Simulation summary

Ag2BaSe4Si in #121, +1% biaxial strain in the (001) plane; r2SCAN (remark: without LO-TO splitting); highest optical phonon frequency at Γ 405 cm-1
BaI2 in P-62m; DD-RSH-CAM+SOC; calculated Eg 4.4 eV
Be2SeTe3Zn2 in #5; PBEsol; hole eff. mass (directional harmonic avg.) 0.266 m_0; isotropic shear modulus μ (Hill approximation) 33.09 GPa; Young's modulus (Voigt–Reuss–Hill average) 83.55 GPa; max. Γ phonon freq. (computed cell) 489.9 cm-1; energy relative to the composition-weighted average of BeZnTe2 and BeZnSe2 in their I-42d forms 14.22 meV per atom; Poisson's ratio (Voigt–Reuss–Hill average) 0.263
ordered Mg0.5Hg0.5S in #141; LDA; volume per atom 19 Å^3/atom
Cd3HgSeTe3 in Amm2; PET-MAD-S 1.6 (machine-learned potential); formation energy from the elements -0.4 eV per atom
Al2Au3Zn in #123; GAM (remark: without LO-TO splitting); highest optical phonon frequency at Γ 271 cm-1
In5Sn in Cmmm; PBEsol (remark: doubtful); electronic DOS in a window of about ±0.2 eV centered on the Fermi energy 0.423 states/eV per atom
Ta6CSb in R-3; r2SCAN+rVV10; electronic DOS in a window of about ±0.2 eV centered on the Fermi energy 0.657 states/eV per atom
AlGa4P4Sb in #44, -3% biaxial strain in the (001) plane, other dimensions held; B1WC; calculated Eg 1.1 eV
Hf2PdNi3Al2 in P-4m2; PBEsol; electronic DOS in a window of about ±0.2 eV centered on the Fermi energy 0.674 states/eV per atom
LaPRh in #109, -1.6% uniaxial strain along [110]; optB88-vdW; volume per atom 21 Å^3/atom
Mo2NiPt in #25; HSE12s; calculated Eg 0.0 eV
Ba4Cd in #87; PBEsol; lowest optical phonon frequency at Γ (imaginary shown as negative) 46.92 cm-1
SiH4 (silane) in #15, at 8 GPa; rVV10; lowest optical phonon frequency at Γ (imaginary shown as negative) 97.04 cm-1
BaK2O4Pt in #119; r2SCAN; volume per atom 17 Å^3/atom
8H-SiC in P63mc; GFN1-xTB (tight binding) (remark: without LO-TO splitting); highest optical phonon frequency at Γ 778 cm-1; vs observed: SiC (3C (zinc blende), F-43m): highest zone-centre phonon = 797.5 cm⁻¹ (292 K, FTIR reflectance)